Au6CuAl2 (C2/m), +3.6% biaxial strain in the (001) plane by r2SCAN meta-GGA (remark: doubtful) -> elastic strain energy 10.97 meV per atom, average in-plane normal stress (+ tensile, − compressive) 3.208 GPa
Y3As2Bi (P-3m1, trigonal), P3m1 chemical order, 33% hetero-pairs by MACE-MPA-0 (machine-learned potential) -> K0 66 GPa
hexagonal diamond elemental silicon by PBE0 -> calculated Eg 1.6 eV; vs experiment: band gap 1.2 eV (4-layer polytype, optical transmission)
BeNa2GeSb2 (P3m1, trigonal) by r2SCAN meta-GGA -> calculated Eg 1.0 eV